First-principles data

- orthorhombic CdHgZnS3 (cadmium mercury zinc sulfide) (Imm2): LDA longest distance from S to its first shell of neighbours 2.514 Å
- monoclinic Sb4S3Se3 (Pm), +2.4% biaxial strain in (001), no Poisson relaxation: PBE+D3(BJ) hole mass (harmonic mean over directions) 0.632 m_e, energy relative to the unstrained cell 8.453 meV/atom, mean in-plane stress, positive in tension 2.155 GPa
- hexagonal cadmium telluride (P6_3mc): r2SCAN+SOC bulk modulus 40 GPa; vs experiment: CdTe (zincblende, F-43m): bulk modulus 44.5 GPa
- trigonal vanadium ditelluride (VTe2) (P-3m1): PET-OMat-S (machine-learned potential) volume 27.4 Å³/atom; vs experiment: VTe2 (C2/m): volume 24.47 Å³/atom (diffraction)
- cubic Si4GeC3 (P-43m), uniaxial strain ∥ [111]: +1%, transverse dimensions constant: PBE mean distance to the nearest neighbour 2.013 Å, shortest distance from Ge to its first shell of neighbours 2.229 Å, longest distance from Ge to its first shell of neighbours 2.234 Å
- rock-salt SrS (Fm-3m): r²SCAN lattice constant a 6.047 Å, density 3.596 g/cm³, mean distance to the nearest neighbour 3.023 Å, shortest distance from Sr to its first shell of neighbours 3.023 Å, longest distance from Sr to its first shell of neighbours 3.023 Å; vs experiment: a = 6.02 Å (298 K), density 3.64 g/cm³ (pycnometry)
- IrCo (R-3m), -2.4% uniaxial strain along [0001]: PBEsol lattice constant a 2.645 Å, lattice constant c 12.16 Å, density 16.98 g/cm³, mean distance to the nearest neighbour 2.537 Å, shortest distance from Ir to its first shell of neighbours 2.537 Å, longest distance from Ir to its first shell of neighbours 2.645 Å
- TaOSe (Cmmm): r²SCAN volume 16.5 Å³/atom
- cubic cadmium indium selenide (CdIn2Se4) (Fd-3m), lattice parameters set to CdIn2S4 values: PBE lowest optical phonon at the zone centre (negative if imaginary) 11.12 cm⁻¹, birefringence (extraordinary less ordinary index) 0.000
- trigonal MgZnTe2 (magnesium zinc telluride) (P3m1): PBE calculated band gap 1.22 eV
- Sr2HfSi2O8 (P4bm): PBE formation energy -2.98 eV/atom
- rhombohedral Cs4BiTaCl12 (cesium bismuth tantalum chloride) (R-3m), (0001)-plane biaxial strain: +1%: PBE volume 37.8 Å³/atom